Computed values

formula	symmetry	system	theory	calculated band-gap energy [eV]	measured
ZrOS (zirconium oxysulfide)	P3m1	-	HSE06@PBE	2.88	-
GaInO3	R3c	-	DFT-HSE06	3.08	GaInO3 (β-Ga2O3 type, C2/m): band gap 3.3 eV (approximate)
Zn6GaAl3O12	Cm	+2% uniaxial strain along [001], other dimensions held	PBE0	3.86	-
AlBe	Pm-3m	-	DFT (LDA)	0.00	-
InHF2	P4/mmm	+1.5% biaxial strain in the (001) plane	HSE06@PBE	2.17	-
zinc-blende cadmium oxide	-	-1.5% biaxial strain in the (001) plane	DFT (LDA)	0.00	unstrained CdO (Fm-3m): optical gap 2.5 eV (direct)
21R-silicon carbide	R3m	-	GFN1-xTB (tight binding)	2.20	band gap 2.86 eV (21R, 4.2 K, indirect, exciton gap (exciton binding energy not added))
ZnCdSSe	Pmm2	+2.4% uniaxial strain along [010]	HSE06@PBE	1.87	Cd0.5Zn0.5S0.5Se0.5 (wurtzite, P63mc): band gap 2.45 eV (film, 300 K, optical transmission)